First-principles data

crystal  symmetry  system  method  remark  result  observed
orthorhombic Pb3SnS4  Amm2  neutral S_Pb (site 1 of 2), 24-atom supercell  HSE06  doubtful  calculated largest gap near E_F 0.579 eV  -
LiO2Cl  -  Br substituting for Cl in a sheet, 1 in 8  HSE06  -  calculated largest gap near E_F 4.869 eV; calculated gap between the highest occupied and lowest unoccupied levels 4.869 eV  -
trigonal TiTaGe  P31m  Zr_Ti, substitution level 1/9  r²SCAN  -  lattice parameter along the a axis 6.921 Å; unit-cell edge length c 3.590 Å; ⟨d_NN⟩ (dopant site, 12-fold coordination) 2.918 Å; volume change per atom 1.589 %  -
Ti2Sn  P63/mmc  (10-10) surface, 16.3 Å film  r2SCAN-L  doubtful: it includes the strain energy of another functional's geometry  specific surface energy 1.66 J/m²  -
ZnO2  Pa-3  Ir substituting for Zn, 1 in 8  r²SCAN  -  total spin magnetic moment of the cell 1 μ_B; largest on-site spin moment 0.086 μ_B  -
SrAu2Sn2  P4/nmm  (100) surface, 7.0 Å film  PBEsol  -  electron work function 3.92 eV  -
tetragonal Ba3Lu2O6  I4/mmm  (101)-oriented surface, film 8.4 angstroms in thickness  r²SCAN  -  EA 1.15 eV  -
GdTaO4  P2/c  -  PBEsol  -  net magnetic moment μ 1.17 μB/atom  GdTaO4 (C2/c): saturation moment per atom = 1.147 μB (powder, saturating magnetisation at 2 K and 9 T)